Computed values

According to r²SCAN, the (001) Cd<sub>2</sub>Hg surface [#139] (13.0-Å-thick slab) (remark: doubtful) has a density of electronic states g(E) within roughly 0.2 eV on either side of the Fermi level of 0.446 states/eV per atom.
According to PET-OMAD-S (machine-learned potential), Ni<sub>3</sub>SrO<sub>4</sub> [#223] has an average volume per atom of 10.4 Å³/atom.
According to PET-MAD-S 1.6 (machine-learned potential), Zr substituting for Ca in CaC6 [P63/mmc] (1 in 8) has a substitutional energy of 2.26 eV.
According to HSE, the (11-20) AuSrP surface [#187] (6.4-Å-thick slab) has a theoretical minimum direct band gap of 0.487 eV.
According to GGA-PBEsol, a (001) film of NiScMg (thickness t ≈ 8 Å (ordered-cell indices), Zn substitution at the outermost Mg sites) has a work function φ of 3.63 eV.
According to PBEsol+DMFT, the (11-20) Mn<sub>2</sub>YSi surface [#160] (7.7-Å-thick slab) has a theoretical bandgap of 0.00 eV.
Experimentally, KNO2 (Cm) has a volume of 18.41 Å³/atom (diffraction). According to GGA-PBEsol, potassium nitrite [#14] has an average volume per atom of 18.0 Å³/atom.
At the optB88-vdW level, the neutral point defect C<sub>i</sub> in BiSc<sub>2</sub>Ba<sub>3</sub>O<sub>9</sub> [#164] (vs. pure elements, 30 atoms/cell) (remark: doubtful: it includes the strain energy of another functional's geometry) shows an E<sub>form</sub> of -0.98 eV.
At the GGA-PBEsol level, the point defect Ir<sub>Rh</sub> (8-fold site) in Zn<sub>4</sub>NiRh<sub>3</sub> [#123] (on 1 of 12 sublattice sites) (remark: doubtful) shows a density of electronic states g(E) within roughly 0.4 eV on either side of the Fermi level of 0.645 states/eV per atom.
At the HSE12s level, the (11-20) ordered Cd<sub>0.5</sub>Hg<sub>0.5</sub>S surface [#156] (10.4-Å-thick slab) shows an E<sub>vac</sub> − E<sub>VBM</sub> of 6.38 eV.
When the (001) surface of NaCl (Fm-3m) is measured, the surface energy is 0.3 J/m² ((001) face, extrapolated to 0 K, cleavage or contact angle). At the GGA-PBEsol level, the (001) rock-salt sodium chloride surface [#225] (14.0-Å-thick slab) shows a γ<sub>surf</sub> of 0.17 J m⁻².
According to r²SCAN, the (11-20) IrB<sub>3</sub> surface [#187] (4.4-Å-thick slab) has a work function φ of 5.37 eV.
According to r²SCAN, a neutral N interstitial in ScInAlN3 [P3m1] (48-atom cell) has a largest displacement of a host atom of 0.740 Å.
According to rVV10, the point defect Se<sub>Te</sub> in PtTe [#166] (on 1 of 26 sublattice sites) has a substitutional energy of 0.13 eV.
According to rMS-RPBEl, Sc8Co6GaGe [I4/mmm] has a theoretical bandgap of 0.00 eV.
At the r2SCAN+rVV10 level, Ti2TaCo3 [P4/mmm] shows an average volume per atom of 13.0 Å³/atom.